{"formula": "AgCuCd", "sg": "Imma", "case": "-0.75% uniaxial strain along [001]", "xc": "PET-OMat-S (machine-learned potential)", "volume [Å³ per atom]": 17.5}
{"formula": "CdI2-type magnesium iodide", "case": "biaxial ε_∥ = +1.2%, (0001) plane", "xc": "PBE+D3(BJ)", "volume [Å³ per atom]": 34.0, "measured": "unstrained MgI2 (P-3m1): volume = 34.18 Å³/atom (150 K, diffraction)"}
{"formula": "KSrHfBiO6", "sg": "F-43m", "xc": "DFT (PBEsol)", "volume [Å³ per atom]": 14.1}
{"formula": "Hf3SnO8", "sg": "Pmm2", "case": "-1% uniaxial strain along [100]", "xc": "PET-OMAD-S (machine-learned potential)", "volume [Å³ per atom]": 11.0}
{"formula": "delta-LiV2O5", "sg": "Cmcm", "xc": "AM05", "volume [Å³ per atom]": 12.6, "measured": "volume = 12.53 Å³/atom (diffraction)"}
{"formula": "Hf2TiVSi4", "sg": "Pmm2", "xc": "DFT (r2SCAN)", "volume [Å³ per atom]": 15.8}
{"formula": "zinc-blende AlP", "sg": "F-43m", "case": "+0.8% biaxial strain in the (111) plane", "xc": "GFN1-xTB (tight binding)", "volume [Å³ per atom]": 21.7}
{"formula": "sodium carbide", "sg": "I41/acd", "xc": "MACE-MPA-0 (machine-learned potential)", "volume [Å³ per atom]": 18.0, "measured": "volume = 18.29 Å³/atom (diffraction)"}
{"formula": "PtAgCuAl", "sg": "Pmmm", "case": "-0.5% uniaxial strain parallel to [010]", "xc": "DFT (r2SCAN)", "volume [Å³ per atom]": 14.4}
{"formula": "TiTaRu2", "sg": "P4/mmm", "xc": "DFT (PBEsol)", "volume [Å³ per atom]": 14.8}
{"formula": "Hf4NbN5", "sg": "R-3m", "xc": "DFT (PBE)", "volume [Å³ per atom]": 11.6}
{"formula": "Mn2FeVO6", "sg": "P4/mmm", "xc": "DFT (PBEsol)", "volume [Å³ per atom]": 10.2}